{"formula": "monoclinic MgCd2Se3", "sg": "P21", "case": "-1% [010] uniaxial strain", "xc": "HSE03", "theoretical lowest direct bandgap [eV]": 2.025}
{"formula": "CdMgPF", "sg": "P-6m2", "xc": "DFT (LDA)", "theoretical density [g/cm³]": 3.954, "average nearest-neighbor distance [Å]": 2.361, "lattice constant a [Å]": 4.379, "c lattice constant [Å]": 4.722, "mean bond length between the Mg site and its 5 nearest neighbours [Å]": 2.461}
{"formula": "monoclinic ordered W0.25Mo0.75S0.75Te1.25", "sg": "Pm", "xc": "rev-vdW-DF2", "theoretical bandgap [eV]": 0.72}
{"formula": "orthorhombic ordered Sn0.5Ge0.25Si0.25S2", "sg": "Cmm2", "xc": "DFT (LDA)", "theoretical density [g/cm³]": 4.051, "average nearest-neighbor distance [Å]": 2.341, "lattice constant a [Å]": 8.202, "cell parameter along the b axis [Å]": 8.239, "c lattice constant [Å]": 7.214, "average first-shell bond length around the S site [Å]": 2.423}
{"formula": "orthorhombic BN", "sg": "Fmm2", "case": "pressurized to 2 GPa", "experiment": "BN (F-43m) at ambient pressure: volume = 5.91 Å³/atom (diffraction)", "xc": "GFN1-xTB (tight binding)", "atomic volume [Å³ per atom]": 8.4}
{"formula": "tetragonal In3P2Sb", "sg": "I-4m2", "xc": "DFT (PBE)", "bulk modulus [GPa]": 50}
{"formula": "ilmenite-type NaNbO3", "sg": "R-3", "case": "+2% uniaxial strain along [11-20], other dimensions held", "experiment": "unstrained NaNbO3 (Pbcm): smallest direct gap = 4.45 eV (295 K, spectroscopic ellipsometry)", "xc": "HSE06@PBE", "theoretical lowest direct bandgap [eV]": 5.936}
{"formula": "monoclinic ordered Ga0.5Al0.5Sb", "sg": "Cm", "case": "-1.5% [010] uniaxial strain", "xc": "PET-OMat-S+D3(BJ) (machine-learned potential)", "energy difference ΔE with respect to the unstrained lattice [meV/atom]": 1.719, "uniaxial stress σ (positive in tension) [GPa]": -1.249}
{"formula": "trigonal Nb3CS2", "sg": "P-3m1", "case": "pressurized to 12 GPa", "xc": "DFT (PBEsol)", "atomic volume [Å³ per atom]": 13.3}
{"formula": "cubic PbSiO3", "sg": "Pm-3m", "case": "-0.8% (111) biaxial strain", "xc": "WC", "hole effective mass m_h* harmonically averaged over directions [m_0]": 0.476}
{"formula": "orthorhombic RuNbO4", "sg": "Cmmm", "xc": "SevenNet-l3i5 (machine-learned potential)", "remark": "without LO-TO splitting", "highest phonon wavenumber at q = 0 (without LO–TO splitting) [cm⁻¹]": 653}
{"formula": "hexagonal SnZnSSe", "sg": "P-6m2", "xc": "rev-vdW-DF2", "ΔE_f [eV/atom]": -0.38}
{"formula": "monoclinic Nb2Mo4IrPt", "sg": "Pm", "case": "ε = +1.6% along [010], all other strain components zero", "xc": "PW91", "DOS near E_F (about ±0.2 eV) [states/eV per atom]": 1.194, "energy difference ΔE with respect to the unstrained lattice [meV/atom]": 5.824, "uniaxial stress σ (positive in tension) [GPa]": 6.989}
{"formula": "tetragonal Sr2PbTiO6", "sg": "P4/mmm", "xc": "DFT (PBEsol)", "atomic volume [Å³ per atom]": 13.4}
{"formula": "L12 PtNi3", "sg": "Pm-3m", "experiment": "saturation moment per atom = 0.415 μB (Cu3Au type, 0 K, ordered state)", "xc": "DFT (LDA)", "net spin moment [μ_B/atom]": 0.56}
{"formula": "O3-LiCrO2", "experiment": "ordered moment = 2.68 μB (for Cr, give or take 0.13)", "xc": "DFT (PBEsol)", "remark": "not the ground state", "largest on-site spin moment [Bohr magnetons]": 2.805}
{"formula": "tetragonal GeAlAsSe", "sg": "P4/mmm", "xc": "DFT (PBEsol)", "atomic volume [Å³ per atom]": 19.5}
{"formula": "trigonal ordered Ga0.75Al0.25N", "sg": "P3m1", "experiment": "Ga0.75Al0.25N (alloy, P63mc): band gap = 3.95 eV (film, 106 nm, 300 K, spectroscopic ellipsometry)", "xc": "HSE06@PBE", "theoretical lowest direct bandgap [eV]": 3.654}
{"formula": "Mg2SbS2", "sg": "P63/mmc", "xc": "DFT (LDA)", "remark": "doubtful: it includes the strain energy of another functional's geometry", "ΔE_f [eV/atom]": -0.59}
{"formula": "hexagonal Mg2ZnO3", "sg": "P-6m2", "xc": "optB86b-vdW+U", "remark": "doubtful: it includes the strain energy of another functional's geometry", "total-energy difference E − E(ordered P-3m1) [meV/atom]": -4.545}
{"formula": "orthorhombic Zr3TaSi8", "sg": "C222", "xc": "DFT (PBE)", "atomic volume [Å³ per atom]": 16.1}
{"formula": "rhombohedral LiBiO3", "sg": "R-3c", "case": "constrained to the LiNbO3 lattice", "experiment": "unstrained LiBiO3 (Pccn): optical gap = 1.8 eV (diffuse reflectance)", "xc": "DFT (PBEsol)", "theoretical lowest direct bandgap [eV]": 1.358}
{"formula": "monoclinic ZrPtS4", "sg": "P2/m", "case": "-4.5% (100) biaxial strain", "xc": "PBE+rVV10L", "remark": "doubtful: the gap is so narrow that the bands may be inverted", "effective mass of electrons [m_0]": 0.63}
{"formula": "monoclinic Hf3Nb3C5", "sg": "Cm", "case": "-2% (100) biaxial strain", "xc": "DFT (PBE)", "DOS near E_F (about ±0.4 eV) [states/eV per atom]": 0.283, "energy difference ΔE with respect to the unstrained lattice [meV/atom]": 14.98, "mean in-plane normal stress in the tension-positive convention [GPa]": -9.614}
{"formula": "YRu3SnSi", "sg": "P-6m2", "case": "+3.6% biaxial strain in the (0001) plane", "xc": "PBE+SOC", "remark": "doubtful", "DOS near E_F (about ±0.2 eV) [states/eV per atom]": 1.083}
{"formula": "hexagonal CuO", "sg": "P63mc", "experiment": "CuO (C2/c): volume = 10.13 Å³/atom (diffraction)", "xc": "vdW-DF-C09", "atomic volume [Å³ per atom]": 11.1}
{"formula": "MgTe", "sg": "F-43m", "experiment": "band gap = 3.6 eV", "xc": "hybrid DFT (HSE06)", "theoretical lowest direct bandgap [eV]": 3.235}
{"formula": "matlockite (PbFCl)", "sg": "P4/nmm", "case": "-1.5% uniaxial strain along [001]", "xc": "PET-OMAD-S (machine-learned potential)", "energy difference ΔE with respect to the unstrained lattice [meV/atom]": 0.548, "uniaxial stress σ (positive in tension) [GPa]": -0.592}
{"formula": "L12 Pt3Pb", "xc": "DFT (PBEsol)", "lowest zone-centre optic mode frequency (negative when imaginary) [cm⁻¹]": 84.92}
{"formula": "Hf2TaNbC4", "sg": "C2/m", "case": "-3% biaxial strain in the (001) plane", "xc": "MACE-MPA-0 (machine-learned potential)", "energy difference ΔE with respect to the unstrained lattice [meV/atom]": 50.20, "mean in-plane normal stress in the tension-positive convention [GPa]": -23.77}
{"formula": "CsCl-type RbBr", "sg": "Pm-3m", "experiment": "RbBr (B1, Fm-3m): formation enthalpy = -389.1 kJ/mol, or -2.016 eV/atom (298 K)", "xc": "DFT (PBE)", "ΔE_f [eV/atom]": -1.78}
{"formula": "ZnAl2Te4", "case": "isolated sheet", "xc": "DFT (PBEsol)", "remark": "doubtful", "electron work function [eV]": 3.56}